Calculations on CdPbAsSb (space group Cc, #9) with PBEsol yield a volume of 32 Å^3/atom.

Calculations on Nb8Cu (space group I4/mmm) with PET-OMat-S (machine-learned potential) yield a volume of 18 Å^3/atom.

Calculations on MgScCu2Ga2 (space group P-3m1) with PET-OMAD-S (machine-learned potential) yield a volume of 16 Å^3/atom.

With r2SCAN+rVV10, we obtain for Ba2LaNbO6 (space group I4/m, #87) a volume of 16 Å^3/atom. Experimentally, Ba2LaNbO6 (C2/m) has a volume of 15.61 Å³/atom (300 K, diffraction).

With PET-MAD-S 1.6 (machine-learned potential), we obtain for Fr4Au4Se3S (space group Imm2, #44) (1.5 GPa) a volume of 35 Å^3/atom.

With r2SCAN, we obtain for Pb2AlNbO6 (space group Pmm2, #25) a volume of 12 Å^3/atom.

With r2SCAN, we obtain for Hg3S2Te (space group Imm2, #44) a volume of 29 Å^3/atom.

Calculations on Ag3SbTe4 (space group I-42m, #121) with MACE-MPA-0 (machine-learned potential) yield a volume of 34 Å^3/atom.

With PBEsol, we obtain for K2Sb2STe2Se (space group P1, #1) a volume of 34 Å^3/atom.

Calculations on CaHfPt2 (space group P4/mmm) with PET-OMat-S (machine-learned potential) yield a volume of 20 Å^3/atom.

With r2SCAN+D3(BJ), we obtain for C3H12GaN (space group R3m) a volume of 9 Å^3/atom. In the lab, C3H12GaN (R3m) shows a volume of 9.78 Å³/atom (150 K, diffraction).

Calculations on Sb2S2Te (space group C2/m, #12) with r2SCAN+D3(BJ) yield a volume of 27 Å^3/atom.

With r2SCAN, we obtain for NaMgP (space group P4/nmm, #129) a volume of 21 Å^3/atom.

With LDA, we obtain for SbSBr (space group C2/m, #12) a volume of 25 Å^3/atom. Measurements on SbSBr (Pnma) find a volume of 26.75 Å³/atom (diffraction).

Calculations on TaW2Ti (space group C2/m, #12) with r2SCAN+rVV10+SOC yield a volume of 16 Å^3/atom.

With r2SCAN, we obtain for BaMn2SbAs (space group I4mm, #107) (remark: not the ground state; doubtful: it relaxed to a cell whose proportions differ from the given one's by over 8%) a volume of 26 Å^3/atom.

Calculations on Ta4Ti3 (space group P6/mmm, #191) with MS1 yield a volume of 17 Å^3/atom.

With optB88-vdW, we obtain for Sc2PdCu (space group P4/mmm, #123) a volume of 18 Å^3/atom.

Calculations on In8As7Sb (space group P-4m2, #115) with LDA yield a volume of 28 Å^3/atom.

With PET-MAD-S 1.6+D3(BJ) (machine-learned potential), we obtain for Ba2SrCa3As6 (space group R32, #155) a volume of 30 Å^3/atom.

Calculations on ZrTiAg (space group I4mm, #107) (+1% uniaxial deformation along [100]) with PBEsol yield a volume of 19 Å^3/atom.

Calculations on PdNi2InSb (space group P3m1, #156) (7.5 GPa) with MACE-MPA-0 (machine-learned potential) yield a volume of 16 Å^3/atom.

Calculations on IrAgTe4 (space group P2/m, #10) (1 GPa) with HSE06 yield a volume of 26 Å^3/atom.

Calculations on Sr2Sc2Si2PN5 (space group P1, #1) with r2SCAN+SOC yield a volume of 15 Å^3/atom.